Calculated properties

- PdTaGe2 in P4/nmm, no. 129, in the unit cell of TaCuGe2: HSE06 calculated band gap 0.00 eV
- ScHfZnGa in P4mm: r2SCAN+rVV10 calculated band gap 0.00 eV
- YGaAlN3 in P63mc: r2SCANh calculated band gap 3.10 eV
- In5As4Sb in R3m, no. 160: sX-LDA calculated band gap 0.00 eV
- CsAcF4 in P4/mmm, +3% uniaxial strain along [001]: PBEsol+SOC calculated band gap 5.97 eV
- Bi3S3Te2 in I4/mmm, no. 139: r2SCAN+D3(BJ) calculated band gap 0.00 eV
- zinc telluride (ZnTe) in R-3m, no. 166: r2SCAN+D3(BJ) calculated band gap 1.22 eV [measured: ZnTe (F-43m): band gap 2.39 eV (2 K)]
- Mg2Ca2Se3S in Amm2, no. 38: DD-r2SCANH calculated band gap 4.18 eV
- GaIn4P2Sb3 in R3m, no. 160: B3PW91 calculated band gap 0.22 eV
- CrB-type tantalum monoboride, -0.8% (001) biaxial strain: HSEsol calculated band gap 0.00 eV [measured: unstrained TaB (Cmcm): band gap 0 eV (a metal, no gap)]
- sulfur (S) in P3221, no. 154: r2SCAN+D3(BJ) calculated band gap 2.16 eV [measured: S (Fddd): band gap 2.5 eV]
- ZnVBr4 in C2/m, no. 12: r2SCAN0 (remark: not the ground state) calculated band gap 4.29 eV
- GaInCu2Te2Se2 in P1, no. 1: PBEsol (remark: doubtful: the gap is so narrow that the bands may be crossed or inverted) calculated band gap 0.06 eV
- Bi2Au2K2RbCs in Pm, no. 6: HSE06 calculated band gap 1.18 eV
- YBaF5 in P4/mmm, no. 123, -0.75% (001) biaxial strain: HISS calculated band gap 9.73 eV
- Hf2CuAs3 in P-4m2, no. 115, in the unit cell of CuHf2Sb3: HSE06 calculated band gap 0.00 eV
- SnCdAg2Se3S in Pm, no. 6: PBEsol calculated band gap 0.00 eV
- Mo5V3 in P4/mmm, no. 123, biaxially strained by -1.5% in the (001) plane, cell otherwise fixed: HSE06 calculated band gap 0.00 eV
- Sn2HfSSe5 in P3m1, no. 156: DD-PBE0 calculated band gap 1.24 eV
- MoPt3Zn2 in P4/mmm: r2SCAN+SOC calculated band gap 0.00 eV
- Co3N in P6322, -2.25% biaxial strain in the (11-20) plane, other dimensions held: HSE06 calculated band gap 0.00 eV
- VPt3 in Pm-3m, +2% uniaxial strain along [111]: MN15-L calculated band gap 0.00 eV
- scandia (Sc2O3) in C2/m, no. 12: LMBJ calculated band gap 5.20 eV [measured: Sc2O3 (Ia-3): band gap 6.3 eV]
- YKS2 in P-3m1, no. 164: HSE06 calculated band gap 3.44 eV [measured: YKS2 (R-3m): band gap 4.01 eV (doped, band edge in photoluminescence excitation)]
- MgBi4O8 in P-1, -1% biaxial strain in the (001) plane: GW (G₀W₀@HSE06) calculated band gap 2.56 eV
- Ga3Ag in P4/mmm, no. 123: SG4 calculated band gap 0.00 eV
- AlGaPd2Cd4 in P-6m2, no. 187, in the unit cell of Mg4Pd2GaAl: HSE06 calculated band gap 0.00 eV
- Zn2MgRbKSe4 in Cm, no. 8: DD-RSH-CAM+SOC calculated band gap 3.58 eV
- GaAlN2 in P-4m2, -0.8% biaxial strain in the (001) plane: HSE06 calculated band gap 4.14 eV
- SnTl2HgBr4 in C2/m, no. 12: PBEsol calculated band gap 1.41 eV
- Al2TiMg5 in C222, no. 21: HSE06 calculated band gap 0.00 eV
- NbBiPb2O6 in R3, no. 146, in the unit cell of Sn2BiNbO6: rVV10 calculated band gap 2.22 eV